First-principles data

compound, space group, functional, mean atomic volume [Å3/atom], lab value
BiF5, I4/m, PET-OMat-S+D3(BJ) (machine-learned potential), 16, volume = 15.26 Å³/atom (diffraction)
Sn7Si, P-43m, PET-MAD-S 1.6 (machine-learned potential), 33, -
ordered Nb0.5Ta0.5O2, #65, PBE+U, 12, -
ζ′-Au5Sn, -, PET-OMat-S (machine-learned potential), 19, volume = 17.88 Å³/atom (diffraction)
NaGe2, P-3m1, PBEsol, 23, -
WHfCN, #123, optB88-vdW, 11, -
InBN2, #115, revTPSS, 10, -
NaAgSe, P4/nmm, PET-MAD-S 1.6 (machine-learned potential), 22, -